{"formula": "Co3Pt7Ga2", "sg": "Immm", "xc": "r²SCAN", "net magnetic moment [μB/atom]": 0.62}
{"formula": "BaTmCuS3", "sg": "Pnma", "xc": "r²SCAN", "remark": "4f moments left out", "net magnetic moment [μB/atom]": 0.00}
{"formula": "D019 MoIr3", "xc": "r²SCAN", "net magnetic moment [μB/atom]": 0.00}
{"formula": "Pd2InGa", "sg": "P4/mmm", "xc": "r²SCAN", "net magnetic moment [μB/atom]": 0.00}
{"formula": "NaLaCo2O5", "sg": "P2_1/m", "xc": "r²SCAN+U", "net magnetic moment [μB/atom]": 0.00}
{"formula": "ScGe2", "sg": "Cmcm", "xc": "GGA-PBEsol", "net magnetic moment [μB/atom]": 0.00}
{"formula": "Cd2OF2", "sg": "P-3m1", "xc": "HSE06+D3", "net magnetic moment [μB/atom]": 0.00}
{"formula": "Gd2ThSiO4N2", "sg": "Cmc21", "xc": "HSE", "remark": "the magnetic order is undecided", "net magnetic moment [μB/atom]": 0.00}
{"formula": "CdInO(OH)2F", "sg": "Cm", "xc": "r²SCAN+rVV10", "net magnetic moment [μB/atom]": 0.00}
{"formula": "Mo5N6", "sg": "P6_3/mcm", "xc": "LDA", "net magnetic moment [μB/atom]": 0.00}
{"formula": "LiCa2ICl4", "sg": "P-1", "xc": "r²SCAN", "net magnetic moment [μB/atom]": 0.00}
{"formula": "Li2ZnSiS4", "sg": "Pmn2_1", "xc": "r²SCAN+rVV10", "net magnetic moment [μB/atom]": 0.00}
{"formula": "NaLi5Ni6Sn6", "sg": "P2_1/m", "xc": "r²SCAN", "net magnetic moment [μB/atom]": 0.00}
{"formula": "Cs4KCuO3", "sg": "Immm", "xc": "r²SCAN", "net magnetic moment [μB/atom]": 0.00}
{"formula": "Sn(SO4)F2", "sg": "P4/n", "xc": "r²SCAN+rVV10", "net magnetic moment [μB/atom]": 0.00}
{"formula": "Zr6ReZn5", "sg": "Cmmm", "xc": "r²SCAN", "net magnetic moment [μB/atom]": 0.00}
{"formula": "Ni6Cu12O", "sg": "P2_1/m", "xc": "r²SCAN", "remark": "the magnetic order is undecided", "net magnetic moment [μB/atom]": 0.21}
{"formula": "LuPa3N4", "sg": "Cmmm", "xc": "r²SCAN", "net magnetic moment [μB/atom]": 0.00}
{"formula": "Y3MnAl4O12", "sg": "Ibca", "xc": "r²SCAN+U", "remark": "the magnetic order is undecided", "net magnetic moment [μB/atom]": 0.20}
{"formula": "SO3", "sg": "I-42d", "xc": "r²SCAN", "net magnetic moment [μB/atom]": 0.00}
{"formula": "RbAgUTeS2", "sg": "Cmcm", "xc": "r²SCAN+rVV10", "remark": "the magnetic order is undecided", "net magnetic moment [μB/atom]": 0.33}
{"formula": "Hf4Ge6SbTe", "sg": "Amm2", "xc": "r²SCAN+rVV10", "net magnetic moment [μB/atom]": 0.00}
{"formula": "La4Zn3O9", "sg": "Cc", "xc": "r²SCAN+U", "net magnetic moment [μB/atom]": 0.00}
{"formula": "Fe2MnGe", "sg": "Cmcm", "lab value": "Fe2MnGe (alloy, P63/mmc): saturation moment per atom 1.275 μB (10 K, SQUID magnetometry up to 5 T)", "xc": "r²SCAN", "net magnetic moment [μB/atom]": 2.08}